| compound | space group | case | theory | result | experiment |
|---|---|---|---|---|---|
| Co3S4 | Fd-3m | - | DFT (PBEsol) | lattice parameter along the a axis 9.148 angstrom | a = 9.401 Å (linnaeite, spinel type, 298 K, X-ray diffraction) |
| B1 YN | - | structure relaxed at the r²SCAN level | QSGW with the vertex | computed E_g^dir 2.02 eV | smallest direct gap = 1.45 eV (powder, optical absorption edge) |
| D022 TaPd3 | I4/mmm, No. 139 | - | r2SCAN meta-GGA | magnetic moment 0.00 μ_B/atom | - |
| Cs4Ge(P2Se6)2 | Pca21 | - | r²SCANh | lattice parameter along the a axis 14.826 angstrom; b 7.763 angstrom; c 24.975 angstrom | a = 14.327, b = 7.62, c = 24.63 Å (293 K, diffraction, on the paper's own axes) |
| scheelite-type SrMoO4 | I41/a | - | rVV10 | lattice parameter along the a axis 5.443 angstrom; c 12.076 angstrom | a = 5.371, c = 11.964 Å (tetragonal) |
| cubic Tl3VS4 | I-43m, No. 217 | - | rev-vdW-DF2 | V/N 26.8 Å^3/atom | volume = 26.41 Å³/atom (diffraction) |
| elpasolite Cs2AgBiBr6 | - | - | DFT (PBE) | shear modulus (isotropic average) 7.20 GPa; polycrystalline elastic modulus E 19.3 GPa; isotropic transverse contraction ratio 0.343; stiffness matrix element C11 31.5 GPa; stiffness matrix element C12 15.0 GPa; stiffness matrix element C13 15.0 GPa | Young's modulus = 22.6 GPa, C11 = 40.2 GPa (single crystal, 293 K, Brillouin light scattering), C12 = 17.63 GPa (single crystal, inelastic X-ray scattering) |
| monoclinic Cs3Nb2AsSe11 | Cc, No. 9 | - | LAK | computed E_g^dir 1.72 eV | - |